compound & space group & system & lab value & method & remark & result \\
\hline
WMoS₃Se & #8 & two-dimensional structure, 1 layer & - & PBE+D3(BJ) & - & E_f -0.80 eV atom⁻¹ \\
HfSn3O8 & P-42m & - & - & HSE06@PBE & - & theoretical electronic band gap 3.01 eV \\
RuIr & P4/mmm & (110) surface, 3.8 Å film & - & WC & doubtful: it includes the strain energy of another functional's geometry & specific surface energy 3.36 J/m² \\
(111)-oriented Cu3Au-type PdCu₃ surface & - & 6.3 Å film & - & PBEsol & - & specific surface energy 1.65 J/m² \\
CeSn₃ & - & slab cut parallel to the (111) plane, about 8 Å thick, with La for the outermost Ce & - & PBE & - & spin polarisation of the electronic states near the Fermi level 45.68 %; largest local magnetic moment (spin contribution) 0.820 μ_B \\
ordered Sn₀.₂Si₀.₈C & #160 & - & - & PBEsol & - & volume 11.4 Å³ per atom \\
(100)-oriented VNbO₄ surface & #113 & 9.4 Å film & - & PBE & - & net magnetic moment μ 0.33 μB/atom \\
LaGd₃O₆ & #6 & N(O) center (site 1 of 6), 1 in 18 & - & r2SCAN & doubtful: it includes the strain energy of another functional's geometry & energy of substitution 5.24 eV \\
Ga₅AlN₆ & #157 & - & - & PBE+D3(BJ) & doubtful: it includes the strain energy of another functional's geometry & E_f -0.75 eV atom⁻¹ \\
Sn2Si3CGe4 & Imm2 & Al substituting for Si (site 3 of 3), 1 in 9 & - & PBE & - & lattice constant a 3.852 angstrom; cell length b 4.002 angstrom; lattice parameter c 28.67 angstrom; ⟨d⟩ from the doped site to its 4 NNs 2.453 angstrom; lattice volume change on a per-atom basis 0.464 % \\
Cs₂HF & #166 & - & - & PBEsol & without LO-TO splitting & ω_max(Γ) 634 1/cm \\
Zr₂GeSi₃N₈ & #12 & - & - & PBE & - & density ρ 5.034 g/cc; average nearest-neighbor distance 1.893 angstrom; lattice constant a 10.23 angstrom; cell length b 5.966 angstrom; lattice parameter c 5.942 angstrom; lattice angle β of the conventional cell 124.8 ° \\
ZrN & #194 & neutral V(Zr) center, under +1.5% of biaxial strain in the (0001) plane, 36-atom cell & - & rSCAN & - & electronic density of states near the Fermi level (within about 0.4 eV) 0.257 states/eV per atom \\
(100)-oriented AgAuS surface & #63 & 8.9 Å film & - & HSE06@PBE & - & electron affinity (EA) 4.20 eV \\
NbWMo & #156 & Ti(Nb) center, 1 in 9 & - & PET-OMAD-S (machine-learned potential) & - & energy of substitution -0.20 eV \\
Nb₃CN₂ & #38 & - & - & PW91 & doubtful: it includes the strain energy of another functional's geometry & E_f -0.90 eV atom⁻¹ \\
Na₂Mn₂CS & #99 & neutral C(S) center, 24-atom cell, from the pure elements & - & PBE & doubtful: it includes the strain energy of another functional's geometry & E_form 1.52 eV \\
Ca₄AlBi & #99 & Y(Ca) center (5-fold site), 1 in 16 & - & LAK & doubtful & electronic density of states near the Fermi level (within about 0.4 eV) 0.687 states/eV per atom \\
ilmenite-type LiNbO3 & R-3 & - & a = 5.212, c = 14.356 Å (powder, Powder X-ray Rietveld refinement); LiNbO3 (trigonal, R3c): density 4.64 g/cm³ (X-ray density) & PBEsol & - & lattice constant a 5.192 angstrom; lattice parameter c 14.15 angstrom; density ρ 4.458 g/cc; average nearest-neighbor distance 1.936 angstrom; mean separation ⟨d⟩ between niobium and its 6 closest neighbors 2.003 angstrom \\
GeSi₂C₂Sn & #119 & Bi(Sn) center, 1 in 5 & - & revTPSS & - & electronic density of states near the Fermi level (within about 0.4 eV) 0.160 states/eV per atom \\
Fe3PtNi2 & C2/m & - & - & PBEsol & - & volume 11.7 Å³ per atom \\
MgBe₄Au₃ & #146 & neutral V(Mg) center, 32-atom cell, from the pure elements & - & r2SCAN & doubtful: it includes the strain energy of another functional's geometry & E_form 1.35 eV \\
PdNi & #164 & - & - & MACE-MPA-0 (machine-learned potential) & - & Hill-averaged shear modulus GH 57.76 GPa; Hill-averaged Young's modulus 155.2 GPa; C11 258.0 GPa; C12 145.6 GPa; C13 106.0 GPa; C33 258.6 GPa \\
(112̄0)-oriented Cd₄SSeTe₂ surface & #160 & 6.6 Å film & - & PBEsol & - & E_vac − E_VBM 5.48 eV \\